Simulation summary

Pt2SeS in P-4 by HSE06 => theoretical least direct gap 1.27 eV, theoretical band gap with spin-orbit coupling 1.11 eV, density 11.34 g/cm³, energy above competing phases 53 meV/atom
bismuth antimonate in Pnna by HSE06 => theoretical least direct gap 4.25 eV, theoretical band gap with spin-orbit coupling 3.95 eV
Cs2ThSe3 in P2_1/m by HSEsol => theoretical least direct gap 2.66 eV, theoretical band gap with spin-orbit coupling 2.60 eV, density 5.51 g/cm³, energy above competing phases -40 meV/atom
AgHg2InSe4 in Cm by HSE06 => theoretical least direct gap 0.23 eV, theoretical band gap with spin-orbit coupling 0.20 eV
GaAl(BO3)2 in R-3 by r²SCANh => theoretical least direct gap 6.97 eV, theoretical band gap with spin-orbit coupling 6.96 eV, density 4.36 g/cm³, energy above competing phases -1 meV/atom
Bi3GeVMoO12 in P21/m by HSE06 => theoretical least direct gap 3.82 eV
Ga2GeO5 in P6/m by HSE06 => theoretical least direct gap 4.42 eV
RbKO in Pnma by HSE06 => theoretical least direct gap 3.59 eV, theoretical band gap with spin-orbit coupling 3.59 eV
lanthanum gadolinium oxide in Pnma by HSE06 => theoretical least direct gap 6.13 eV
Cd2TeS in R3m by HSE06 => theoretical least direct gap 0.88 eV, theoretical band gap with spin-orbit coupling 0.59 eV
Ca3Ga2As2Te2 in R-3m by HSE06 => theoretical least direct gap 0.44 eV, theoretical band gap with spin-orbit coupling 0.38 eV
BaCa(O2)2 in P-1 by PBE0 => theoretical least direct gap 5.41 eV, density 4.42 g/cm³, energy above competing phases 68 meV/atom
HgZn2Be2Te5 in I-4m2 by HSE06 => theoretical least direct gap 1.98 eV, theoretical band gap with spin-orbit coupling 1.71 eV
NbO2(NO3) in C2/c by HSE06 => theoretical least direct gap 3.39 eV, theoretical band gap with spin-orbit coupling 2.83 eV
rutile SnO2 in P42/mnm by HSE06 => theoretical least direct gap 2.93 eV, theoretical band gap with spin-orbit coupling 2.93 eV, density 6.94 g/cm³, energy above competing phases -458 meV/atom; vs experiment: band gap 3.7 eV (rutile, 0 K), band gap 3.5 eV (approximate), density 7 g/cm³ (tetragonal)
Nb4O9 in P4/m by HSE06 => theoretical least direct gap 1.11 eV
MgBeTe2 in I-42d by HSE06 => theoretical least direct gap 2.86 eV
CaLa2O2F4 in I4/mmm by HSE06 => theoretical least direct gap 6.35 eV
MgTh2O2Te3 in I4/mmm by HSE06 => theoretical least direct gap 0.60 eV, theoretical band gap with spin-orbit coupling 0.39 eV
TlInO2 in R-3m by HSE06 => theoretical least direct gap 2.04 eV, theoretical band gap with spin-orbit coupling 1.22 eV
InGaN2 in I-42d by HSE06 => theoretical least direct gap 1.50 eV; vs experiment: In0.5Ga0.5N (alloy, wurtzite, P63mc): band gap 1.75 eV (film, 295 K, optical absorption)
LiTaO2 in P6_3/mmc by HSE06 => theoretical least direct gap 2.71 eV
SbSe2 in Cmc2_1 by r²SCAN+rVV10 => theoretical least direct gap 0.96 eV
Ba2BiInO6 in C2/m by HSE06 => theoretical least direct gap 1.30 eV, theoretical band gap with spin-orbit coupling 1.31 eV
CeNi2O4 in P4/nmm by r²SCAN+U => theoretical least direct gap 0.72 eV
LaAsO3 in P2_1/m by HSE06 => theoretical least direct gap 3.97 eV, theoretical band gap with spin-orbit coupling 3.97 eV, density 6.16 g/cm³, energy above competing phases 13 meV/atom
La4Ti3O12 in R-3 by r²SCANh => theoretical least direct gap 4.34 eV, density 6.36 g/cm³, energy above competing phases 8 meV/atom; vs experiment: band gap 3.9 eV (powder, diffuse reflectance)
SrPa2O6 in Immm by HSE06 => theoretical least direct gap 4.56 eV, theoretical band gap with spin-orbit coupling 4.45 eV
PbCu2O2 in C2/c by HSE06 => theoretical least direct gap 1.70 eV, theoretical band gap with spin-orbit coupling 1.46 eV; vs experiment: band gap 1.7 eV (powder, optical measurement)
TeSe in P3_121 by HSE06 => theoretical least direct gap 1.09 eV; vs experiment: Se0.5Te0.5 (alloy, P3121): optical gap 0.75 eV (approximate, nominal composition, optical absorption)
Rb3SrIO6 in R-3c by HSE06 => theoretical least direct gap 3.81 eV
ZrTe2O8 in P2 by HSE06 => theoretical least direct gap 4.36 eV, theoretical band gap with spin-orbit coupling 4.37 eV